Simulation summary

Calculations on anatase titanium dioxide (-0.75% uniaxial deformation along [001]) with rev-vdW-DF2 yield a calculated band gap of 1.97 eV. In experiments on unstrained TiO2 (anatase, I41/amd), the band gap is 3.15 eV.

Calculations on mercury sulfide (HgS) in P6_3mc (+1.5% (0001) biaxial strain) with WC (remark: without LO-TO splitting) yield a highest zone-center phonon frequency of 287 cm-1. As measured, unstrained HgS (P3121) has a highest zone-centre phonon of 342 cm⁻¹ (Raman and infrared spectroscopy).

Calculations on Ti3VO8 (titanium vanadium oxide) in P-4m2 (+3% uniaxial deformation along [001]) with PBEsol (remark: doubtful: the average over energy may be far from the value at the Fermi level itself, and can even change the other way) yield a density of states within about 0.4 eV of the Fermi level of 0.237 states/eV per atom and a spin polarisation near the Fermi level of 90.55 %.

With PBEsol, we obtain for Ag7MnAs4 (silver manganese arsenide) in P-42m (under 1 GPa pressure) a density of states within about 0.4 eV of the Fermi level of 0.336 states/eV per atom, a spin polarisation near the Fermi level of 21.70 % and a largest spin moment on one atom of 3.129 μB.

With PBEsol, we obtain for HfNbTi2O8 in Cmm2 (at 2.5 GPa) a longest distance from O to its first shell of neighbours of 2.064 Å and a change in volume of -1.087 %.

With EAM (force field), we obtain for Ti4AgCu3 intermetallic in Amm2 (+2% (001) biaxial strain) an energy relative to the unstrained cell of 1.219 meV/atom and a mean in-plane stress, positive in tension of 0.673 GPa.

Calculations on CdHgS2 (cadmium mercury sulfide) in R3m with WC yield a calculated band gap of 0.33 eV.

Calculations on 24R-silicon carbide with optB88-vdW yield a calculated band gap of 1.88 eV. Experimentally, it has a band gap of 2.73 eV (24R).

With MACE-MPA-0 (machine-learned potential), we obtain for Zr2SSe3 in P-3m1 (P-3m1 order with 25% unlike pairs) (remark: doubtful: it includes the strain energy of another functional's geometry) an energy relative to the P3m1 order of -0.042 meV/atom.

With PET-MAD-S 1.6 (machine-learned potential), we obtain for HfTaC2 (hafnium tantalum carbide) in P4/mmm a volume of 11.7 Å³/atom.

Calculations on HfZrTi2O8 (hafnium zirconium titanium oxide) in Imm2 (-0.8% (001) biaxial strain) with PBEsol yield a volume of 11.3 Å³/atom.

With r²SCAN, we obtain for PbGe3 (lead germanide) in P3m1 a density of states within about 0.2 eV of the Fermi level of 0.137 states/eV per atom.

Calculations on a nanosheet of ZrSSe with HSE06@PBE yield a calculated band gap of 1.40 eV.

Calculations on GaAlBN3 in P6_3mc with LDA (remark: doubtful: it includes the strain energy of another functional's geometry) yield a formation energy of -0.24 eV/atom.

With LDA, we obtain for CdHg3Zn2Te6 (cadmium mercury zinc telluride) in P3m1 a calculated band gap of 0.00 eV.

Calculations on MgZn3O4 (magnesium zinc oxide) in P3m1 (+2% (0001) biaxial strain) with LDA yield a volume of 11.8 Å³/atom.

Calculations on WMo3 intermetallic in P2/m with rVV10 yield a calculated band gap of 0.00 eV.

With HSE06, we obtain for MgScSe2I in I-4m2 a calculated smallest direct gap of 2.772 eV.

Calculations on MgZnTe2 (magnesium zinc telluride) in P3m1 with RPBE yield a volume of 33.1 Å³/atom.

Calculations on YAlB2N4 in R3m with PBE yield a calculated band gap of 1.59 eV.

Calculations on a sheet of MoO3 (+2.25% biaxial strain in its plane) with PBE yield a mean electron effective mass of 0.97 m_e.

Calculations on cobalt aluminide (CoAl) in R-3m (opposite spins on successive (11-20) layers) with PBEsol yield a volume of 11.8 Å³/atom.

With PBEsol, we obtain for Hg2AsCl in P3m1 a lattice constant a of 4.104 Å, a lattice constant c of 7.164 Å, a density of 8.129 g/cm³ and a mean distance to the nearest neighbour of 2.678 Å.

With LDA, we obtain for FeCoGe2 (iron cobalt germanide) in P2_1 a net magnetic moment of 0.26 μB/atom.